Within r2SCAN, MgSnS₂ in P4/mmm (in the MgPbS₂ lattice) is found to have a density of states within about 0.2 eV of the Fermi level of 0.026 states/eV per atom.
CoZnOS in P3m1 (-1.2% biaxial strain in the (0001) plane) was studied in PBE, where its density of states within about 0.2 eV of the Fermi level equals 0.351 states/eV per atom, its mean Fermi velocity equals 1.820 10⁵ m/s, its spin polarisation near the Fermi level equals -72.50 % and its largest spin moment on one atom equals 2.534 μB.
Ti2TaHfSi4 in Pmmm (+2% biaxial strain in the (001) plane, other dimensions held) was studied in PBE, where its density of states within about 0.2 eV of the Fermi level equals 0.596 states/eV per atom, its energy relative to the unstrained cell equals 10.13 meV/atom and its mean in-plane stress, positive in tension equals 5.005 GPa.
Within r2SCAN, SnMoS4 in P3m1 (on the lattice of SnMoSe4) (remark: doubtful) is found to have a density of states within about 0.2 eV of the Fermi level of 0.361 states/eV per atom.
Hf₃Zr₄Si in Pmm2 was studied in LDA, where its density of states within about 0.2 eV of the Fermi level equals 1.058 states/eV per atom.
Within PBE, Mo₆PtAl in Pm-3 (-3% strain applied along the [110] axis) is found to have a density of states within about 0.2 eV of the Fermi level of 0.543 states/eV per atom.
Within PBE+D3(BJ), PtTe in R-3m is found to have a density of states within about 0.2 eV of the Fermi level of 0.472 states/eV per atom and a mean Fermi velocity of 8.422 10⁵ m/s.
Measurements on Ti (P63/mmc) at ambient pressure find a plasma energy of 2.52 eV (Drude fit by eye to infrared optical constants). Within PBEsol, α-Ti in P63/mmc (at 8 GPa) is found to have a density of states within about 0.2 eV of the Fermi level of 1.010 states/eV per atom, a mean Fermi velocity of 2.854 10⁵ m/s, a Drude plasma energy (mean over directions) of 4.160 eV, a Drude plasma energy (in the basal plane) of 4.103 eV, a Drude plasma energy (along c) of 4.272 eV and a resistivity times mean free path, ρλ (mean over directions) of 10.81 10⁻¹⁶ Ω m².
NbSTe in R3m was studied in r2SCAN, where its density of states within about 0.2 eV of the Fermi level equals 0.927 states/eV per atom and its mean Fermi velocity equals 2.268 10⁵ m/s.
Within PBE, Hf₂AgCd in P4mm is found to have a density of states within about 0.2 eV of the Fermi level of 0.377 states/eV per atom, a mean Fermi velocity of 5.269 10⁵ m/s, a shear modulus (Hill average) of 44.67 GPa, a Young's modulus (Hill average) of 116.0 GPa, an elastic constant C11 of 162.4 GPa and an elastic constant C12 of 43.68 GPa.
Nb₂W₂Mo in I4/mmm (biaxially strained by +1.5% in the (001) plane) was studied in PBE, where its density of states within about 0.2 eV of the Fermi level equals 0.549 states/eV per atom, its energy relative to the unstrained cell equals 10.91 meV/atom and its mean in-plane stress, positive in tension equals 6.548 GPa.
Within LDA, Mo₂NiCo in P3m1 (in the Mo₂RuCo lattice) is found to have a density of states within about 0.2 eV of the Fermi level of 1.138 states/eV per atom, a mean Fermi velocity of 2.806 10⁵ m/s, a spin polarisation near the Fermi level of -10.04 % and a largest spin moment on one atom of 0.867 μB.
TaSi4C5 in R3m was studied in PBEsol, where its density of states within about 0.2 eV of the Fermi level equals 0.243 states/eV per atom.
LaRu₂Cd₂B in P4/mmm (biaxially strained by +4.5% in the (001) plane) was studied in LDA, where its density of states within about 0.2 eV of the Fermi level equals 0.502 states/eV per atom, its energy relative to the unstrained cell equals 52.19 meV/atom and its mean in-plane stress, positive in tension equals 10.08 GPa.
NbTaAl₆ in C2/m (biaxially strained by +2% in the (001) plane) was studied in r2SCAN+rVV10, where its density of states within about 0.2 eV of the Fermi level equals 0.129 states/eV per atom.
Within PBE, LiPt₇ in Fm-3m (-0.8% strain applied along the [110] axis) is found to have a density of states within about 0.2 eV of the Fermi level of 1.145 states/eV per atom, an energy relative to the unstrained cell of 0.746 meV/atom and a uniaxial stress, positive in tension of -2.012 GPa.
WPCl in P-6m2 (at 2 GPa) was studied in PBE+D3(BJ), where its density of states within about 0.2 eV of the Fermi level equals 0.631 states/eV per atom.
Zr₂TaTiSi₄ in Pm (+2% strain applied along the [100] axis) was studied in PBEsol, where its density of states within about 0.2 eV of the Fermi level equals 0.422 states/eV per atom, its energy relative to the unstrained cell equals 5.413 meV/atom and its uniaxial stress, positive in tension equals 5.322 GPa.
TaW2Nb in F-43m was studied in PBEsol, where its density of states within about 0.2 eV of the Fermi level equals 0.658 states/eV per atom, its mean Fermi velocity equals 7.129 10⁵ m/s, its Drude plasma energy (mean over directions) equals 8.045 eV and its resistivity times mean free path, ρλ (mean over directions) equals 6.413 10⁻¹⁶ Ω m².
Within LDA, TaSTe in P-6m2 is found to have a density of states within about 0.2 eV of the Fermi level of 1.105 states/eV per atom.
A sheet of YCI (+1.2% biaxial strain in its plane) was studied in revPBE, where its density of states within about 0.2 eV of the Fermi level equals 0.298 states/eV per atom.
Within r2SCAN, W6Mo in R-3 (+4.5% biaxial strain in the (0001) plane, other dimensions held) (remark: doubtful) is found to have a density of states within about 0.2 eV of the Fermi level of 0.397 states/eV per atom.
FeB-type TiSi (+2% [001] uniaxial strain, lateral dimensions fixed) was studied in PBE, where its density of states within about 0.2 eV of the Fermi level equals 0.332 states/eV per atom.
ZrAgZnC₂ in I-4m2 (at 6 GPa) was studied in r2SCAN, where its density of states within about 0.2 eV of the Fermi level equals 0.398 states/eV per atom.
Within PBEsol, NbP in P-6m2 (at 2.5 GPa) is found to have a density of states within about 0.2 eV of the Fermi level of 0.244 states/eV per atom and a mean Fermi velocity of 3.266 10⁵ m/s.
Within LDA, HfNb2CN2 in P3m1 is found to have a density of states within about 0.2 eV of the Fermi level of 0.406 states/eV per atom.
SnReSe₄ in P2/m (at 1.5 GPa) was studied in PBE, where its density of states within about 0.2 eV of the Fermi level equals 0.633 states/eV per atom and its largest spin moment on one atom equals 0.000 μB.
Within PBE+U, Lu₂MoN₂O₂ in P-6m2 (at 2.5 GPa) is found to have a density of states within about 0.2 eV of the Fermi level of 0.229 states/eV per atom and a largest spin moment on one atom of 0.412 μB.
BaNi2GeSn in I4mm (+2% uniaxial strain along [110]) was studied in AM05, where its density of states within about 0.2 eV of the Fermi level equals 0.672 states/eV per atom.
Within PBE, In in Im-3m is found to have a density of states within about 0.2 eV of the Fermi level of 0.470 states/eV per atom and a mean Fermi velocity of 14.53 10⁵ m/s.
Within PBE, LaSi2 in P6/mmm is found to have a density of states within about 0.2 eV of the Fermi level of 0.701 states/eV per atom and a mean Fermi velocity of 5.812 10⁵ m/s.
Within PBEsol, NiCuGe₂ in Pnnm is found to have a density of states within about 0.2 eV of the Fermi level of 0.381 states/eV per atom.